First-principles data

formula, space group, case, theory, result, experiment
Hf5SSe9, P3m1, -, HISS+SOC, calculated minimum direct energy gap 2.214 eV, -
hexagonal germanium carbide (GeC), "P63/mmc, hexagonal", -3.6% strain applied along the [0001] axis, evGW0@r²SCAN, calculated minimum direct energy gap 0.721 eV, -
tetragonal LiAgAlInS4, "I-4, tetragonal", -, MGGAC, calculated minimum direct energy gap 2.925 eV, -
monoclinic C2H3AuClN, "P21/m, monoclinic", under an applied pressure of 1.5 GPa, MS0, calculated minimum direct energy gap 3.496 eV, -
rhombohedral Mg2AlBiO6, "R3, rhombohedral", "(0001) biaxial strain, ε = +1.6%", HSEsol, calculated minimum direct energy gap 3.158 eV, -
tetragonal AgAlGeS4, "I-4, tetragonal", +2% strain applied along the [001] axis, r²SCAN, calculated minimum direct energy gap 2.763 eV, -
InGaZnO4, R3m, -1.5% biaxial strain in the (11-20) plane, r²SCAN+D4, calculated minimum direct energy gap 1.759 eV, "unstrained InGaZnO4 (R-3m): band gap = 3.27 eV (powder, optical gap)"
trigonal ScBiGa2O6, "P-3, trigonal", in the unit cell of YScGa2O6, r²SCAN, calculated minimum direct energy gap 2.932 eV, -
orthorhombic Ag2GeS2Te, "Imm2, orthorhombic", sheared by +3% between the [001] and [100] axes, HSE06, calculated minimum direct energy gap 1.060 eV; strain energy 1.398 meV atom⁻¹; shear stress 0.580 GPa, -
SnGe5SeTe5, Pm, -, HSE06, calculated minimum direct energy gap 0.758 eV, -
monoclinic sodium antimony disulfide (NaSbS2), "C2/m, monoclinic", -, HSE06@PBE, calculated minimum direct energy gap 0.772 eV, "NaSbS2 (alloy, Fm-3m): smallest direct gap = 2.0 eV (film, optical absorption)"
orthorhombic barium metasilicate, -, -, SCAN0, calculated minimum direct energy gap 7.511 eV; median optical transition energy 14.35 eV, -
NaAg2AlCl6, Fm-3m, -, r²SCANh, calculated minimum direct energy gap 2.990 eV, -
monoclinic LiAlSiGeO6, "P2, monoclinic", -, GW (G₀W₀@HSE06), calculated minimum direct energy gap 8.180 eV, -
TlSe-type indium monotelluride, -, +0.8% strain applied along the [001] axis, HSE06, calculated minimum direct energy gap 0.400 eV; median optical transition energy 3.381 eV, "unstrained InTe (tetragonal TlSe-type, I4/mcm): band gap = 0.4 eV (77 K, scanning tunnelling spectroscopy)"
ilmenite-type nickel titanate, -, -, r²SCAN, calculated minimum direct energy gap 2.241 eV, -